Simulation summary

Compound	Space group	System	Method	Remark	Result	observed
Ti2MoS6	-	2D slab	r²SCAN	-	E_vac − EF 6.08 eV	-
W2C	P-31m	Mo-for-W substitution (MoW), 1 in 18	r²SCAN	-	lattice constant a 5.224 Å; unit-cell parameter c 4.747 Å; mean distance between the dopant and its 3 nearest neighbours 2.116 Å; volume change per atom -0.011 %	-
NbW6Mo	P4/mmm	neutral W vacancy (site 2 of 3), 32-atom cell, from the pure elements	HSE	doubtful: it includes the strain energy of another functional's geometry	ΔEf 5.49 eV	-
Sn6GaGe8C3	Cm	close pair	r²SCAN	-	lattice constant a 13.29 Å; lattice constant b 11.56 Å; unit-cell parameter c 11.47 Å; shortest Ga–Ga distance 2.396 Å	-
Co2N(100) surface	Pnnm	8.4 Å film	r²SCAN	doubtful: it includes the strain energy of another functional's geometry	E_surf 2.25 J/m2	-
LiLa2TaO6	R-3	(11-20) surface, 5.7 Å film	GGA-PBEsol	-	ionization potential (IP) 5.80 eV	-
MgCd3SeSTe2	Cm	-	r²SCAN	-	enthalpy of formation -0.82 eV atom⁻¹	-
Mg4Pd3Au	R-3m	neutral Pd-on-Au antisite, 32-atom cell	GAM	-	DOS within ~0.4 eV of EF 0.369 states/eV per atom	-
YbAl3	-	thin (311)-oriented layer, about 8 Å thick, with Pb for the outermost Al	LDA	4f levels left out	calculated Eg 0.00 eV	-
CoPt3Ni3	-	thin (010)-oriented layer, about 7 Å thick (on the ordered crystal's own axes)	r²SCAN	-	net spin moment 0.81 μ_B/atom	-
Fe10SnPb	C2/m	-	MACE-MPA-0 (machine-learned potential)	-	Hill shear modulus 63.65 GPa; Young's modulus (Voigt–Reuss–Hill average) 167.9 GPa; highest phonon frequency at q = 0 for the cell used in the calculation 263.8 1/cm; mixing energy relative to Fe5Sn and Fe5Pb in the Cmmm structure 0.574 meV per atom; VRH Poisson's ratio 0.319; isotropic aggregate VP 5.126 km/s	-
ZrMo4	-	thin (100)-oriented layer, about 7 Å thick ({210} on the underlying cubic axes), with Cr for the outermost Mo	optPBE-vdW	doubtful	DOS within ~0.2 eV of EF 1.120 states/eV per atom	-
CoNiCu	P4mm	(110) surface, 5.2 Å film	PBEsol+DMFT	-	maximum long-time d-shell magnetic moment in the paramagnetic phase 1.741 μ_B; max. instantaneous d moment 1.894 μ_B	-
Zr6PtPd	I4/mmm	-	r²SCAN	-	enthalpy of formation -0.48 eV atom⁻¹	-
CdGaSbTe	R3m	Al-for-Ga substitution (AlGa), 1 in 7	r²SCAN	-	substitution energy E_sub -0.15 eV	-
HfNb6AlC4	P-6m2	neutral Nb-site vacancy (VNb) (site 3 of 3), 48-atom cell	HSE	-	DOS within ~0.4 eV of EF 0.379 states/eV per atom	-
Mg2Si	Pnma	-	LDA	doubtful: it includes the strain energy of another functional's geometry	enthalpy of formation -0.13 eV atom⁻¹	Mg2Si (Fm-3m): formation enthalpy -67 kJ/mol
Co4Ni(001) surface	Immm	12.2 Å film	HSE	doubtful: it includes the strain energy of another functional's geometry	E_surf 2.34 J/m2	-
D019 MoCo3(0001) surface	P6_3/mmc	8.1 Å film	GGA-PBEsol	-	DOS within ~0.2 eV of EF 1.077 states/eV per atom; spin polarisation in the vicinity of the Fermi level -35.30 %; highest spin moment of any atom 0.615 μ_B	-
Mn5Si	P4/mmm	-	r²SCAN	doubtful: it relaxed to a cell whose proportions differ from the given one's by over 8%; without LO-TO splitting	highest Γ-point phonon frequency 269 1/cm	-
wurtzite-stannite Cu2CdSiSe4	-	B-for-Si substitution (BSi), 1 in 4	GGA-PBEsol	-	calculated largest spacing between adjacent energy levels near the Fermi level 0.534 eV; calculated energy separation between the highest filled and lowest empty states 0.000 eV	-
Rh2Cu2Zn3	R-3m	Ru substituting for Rh, 25% Ru	LDA	-	DOS within ~0.4 eV of EF 0.614 states/eV per atom	-
MgLa2Al	Fm-3m	(110) surface, 5.4 Å film	HSE	doubtful: it includes the strain energy of another functional's geometry	E_surf 0.92 J/m2	-
Ir2Si	Pnma	Ge-for-Si substitution (GeSi), 1 in 8	r2SCAN+SOC	-	DOS within ~0.4 eV of EF 0.466 states/eV per atom	-
Hf8CN7	P2/m	neutral N-site vacancy (VN) (site 4 of 5), 32-atom cell, from the pure elements	OFR2	doubtful: it includes the strain energy of another functional's geometry	ΔEf 3.78 eV	-
MgZr9In2	P4/mmm	neutral N interstitial (N_i), 24-atom cell	SOGGA11	-	DOS within ~0.4 eV of EF 0.952 states/eV per atom	-
Nb10Si7	P-31m	Ga-for-Si substitution (GaSi) (6-fold site), 1 in 14	r2SCAN+SOC	-	substitution energy E_sub 0.84 eV	-
Fe8CoNi	P3m1	-	EAM (force field)	-	elastic tensor component C44 31.71 GPa; VRH Poisson's ratio 0.377	-
ordered Cd0.5Zn0.5Te	P3m1	Ag-for-Zn substitution (AgZn), 1 in 9	HSE	-	substitution energy E_sub 1.60 eV	-
ScHf4Rh5(101) surface	P4/mmm	12.6 Å film	HSE12s	-	calculated Eg 0.00 eV	-
WS2	Pmn2_1	-	r2SCAN+D3(BJ)	-	cell volume per atom 18.3 Å³ per atom	WS2 (R3m): volume 17.74 Å³/atom (diffraction)
MnCo5	P4/mmm	(101) surface, 11.9 Å film	GGA-PBEsol	doubtful	E_surf 3.04 J/m2	-